Al5 B4 Hf1 Mg2 in #187, wavelength: 532, thickness: 10; PBEsol, from the optical spectrum; plasma energy of the free electrons 7.26 eV
Ga1 Mg1 Zn1 in #44; DFT-PBEsol; formation energy -0.05 eV per atom
LiPbO(OH) in P4/nmm; rev-vdW-DF2; density 6.76 g/cm³
rhombohedral CdTiO3; DFT-HSE06; calculated least direct gap 4.76 eV; vs measured: CdTiO3 (R-3): band gap = 3.98 eV (film, 125.07 nm, UV-Vis transmission)
SiOF2 in Pnma; r²SCAN+rVV10; volume 12.7 Å³ per atom
Nb2 S4 Sn1 in #166; DFT-r2SCAN; magnetic moment 0.00 μB per atom
Cl1 O4 V1 in #4; r²SCAN+rVV10; density 3.12 g/cm³; energy above competing phases 173 meV/atom; cohesive energy 4.28 eV/atom
O7 Se2 W1 in #1; r²SCAN+rVV10; formation energy -1.32 eV per atom
Bi1 Pb1 Te4 in #10; r²SCAN+rVV10, for the best-conducting or the mean polarisation (remark: above a zero of ε1 at 5.65 eV that is too damped to count); energy of the lowest plasmon for the best-conducting or the mean polarisation 15.72 eV
Bi1 Cl4 Ga1 in #8; optB86b-vdW; formation energy -1.06 eV per atom
H5 K2 N1 in #8; optB86b-vdW; magnetic moment 0.00 μB per atom
SrPd2H3 in Immm; DFT-PBEsol; formation energy -0.50 eV per atom
zircon-type LaVO4, temperature: 600; Boltzmann equation in PET-MAD (on a structure that the potential relaxed and DFT didn't); free path beyond which half of the heat is carried at 600 K by the Boltzmann equation in a learned potential 10.2 nm
MgIn2S4 in P-3m1; r²SCAN+rVV10; formation energy -1.02 eV per atom
Y2CuO2 in I4/mmm, wavelength: 555, thickness: 200; PBEsol, from the optical spectrum; plasma energy of the free electrons 3.75 eV
As1 Rb1 Se2 in #14; r²SCAN+rVV10; formation energy -0.68 eV per atom
ZrBeSi in P63/mmc; DFT-r2SCAN; logarithmic mean energy of the phonons that couple in r2SCAN 30.1 meV; product of λ and the phonons' mean square energy in r2SCAN 169 meV²
Ga3 Sr1 in #63, wavelength: 633, thickness: 10; r²SCAN+rVV10, from the optical spectrum; plasma energy of the free electrons 4.45 eV
Bi2 Cs1 S4 Tl1 in #10; DFT-r2SCAN; magnetic moment 0.00 μB per atom
Al2 C2 Th1 in #194; vdW-DF3-opt2; density 7.45 g/cm³; energy above competing phases 49 meV/atom; states at Fermi level 0.18 per eV per atom
Cl1 Tl1 in #63; rev-vdW-DF2; volume 30.4 Å³ per atom; vs measured: Cl1 Tl1 (Pm-3m): volume = 29.68 Å³/atom (diffraction)
Cl6 Dy4 O3 in #162; DFT-HSE06 (remark: 4f levels left out); calculated band gap 5.83 eV
Ba2 O6 Ti1 Zr1 in #225; DFT-PBEsol; formation energy -3.30 eV per atom
Cu1 Li1 O2 in #14; an optimally tuned hybrid (PBE-based); tuned share of exact exchange at short range 18.1 %; spread of the Wannier function that it's tuned on 0.88 Å²
Ac1 Ra1 Tl2 in #38; DFT-r2SCAN; magnetic moment 0.00 μB per atom
N6 Sm3 Ta2 in #139; DFT-r2SCAN; formation energy -1.60 eV per atom
Br3 I1 Si1 in #160; rev-vdW-DF2; formation energy -0.62 eV per atom
Ca2 H6 Ir1 in #225; DFT-r2SCAN; phonon-limited resistivity at 300 K 23.7 μΩ cm
F1 Pb2 S2 Tl1 in #139; rev-vdW-DF2; magnetic moment 0.00 μB per atom
Co3AlO6 in C2/m; DFT-HSE06; calculated band gap 3.84 eV
Mo1 O2 S1 in #38; DFT-HSE06; calculated least direct gap 0.63 eV
Al2 Ge2 Y1 in #164; DFT-r2SCAN; magnetic moment 0.00 μB per atom